Simulation summary

Task: estimate the DFT (PBE) result for cubic germanium selenide (at 1 gigapascals).
Answer: V/N 22.3 A^3/atom
Experiment gives GeSe (Pnma) at ambient pressure a volume of 22.91 Å³/atom (diffraction).

Task: estimate the r2SCAN meta-GGA result for MgIn2HfO6 (P-3m1) (uniaxial strain ∥ [11-20]: +0.75%).
Answer: V/N 12.7 A^3/atom

Q: What does DFT (PBEsol) give for Na2Mn2PAs (P4mm) (spins antiparallel between neighbouring (100) planes)?
A: The V/N is 18.1 A^3/atom.

Q: What does PET-OMAD-S (machine-learned potential) give for ScGa5N6 (Cm)?
A: The V/N is 11.8 A^3/atom.